* YCo₂Ru₂B₄ in Pmmn: r²SCAN incompressibility 244 GPa
* ZrNi₂ZnBi₂ in P-4m2: r²SCAN atomic volume 19.6 Å3/atom
* KCu₄Cl₅ in I-4: r²SCAN calculated density 3.49 g cm⁻³, cohesive energy 3.17 eV/atom
* tristrontium tetraphosphate in P1: r²SCAN calculated band gap 5.91 eV
* CsMnF₄ in P4/mbm: r²SCAN+U+rVV10 atomic volume 16.1 Å3/atom; vs measured: CsMnF4 (P4/nmm): volume = 16.66 Å³/atom (diffraction)
* LiBaBr3 in Pnma: HSEsol calculated band gap 5.92 eV
* Sc₂FeRh₄SiB₂ in P4/mbm: GGA-PBEsol average linear CTE at 300 K from full quasi-harmonic PBEsol calculations 8.6 ppm/K, PBEsol percentage of the other modes' thermal expansion cancelled at 300 K by phonons that stiffen on expansion 0.0 %
* Ta₅GeC₄ in R3m: r²SCAN formation energy -0.59 eV/atom
* BeSiO₃ in Aem2: DD-r²SCANH smallest vertical gap relative to the band gap E_g, both from DD-r2SCANH 0.20 eV
* Sr₂BiFeO₆ in P2₁/c: r²SCAN+U calculated density 6.72 g cm⁻³, ΔE vs. competing phases -16 meV per atom
* BaNi(CO₃)₂ in P-31c: r²SCAN formation energy -1.89 eV/atom
* Cs₃SrTlPb₃ in Cmc2₁: HSE calculated smallest direct gap 0.93 eV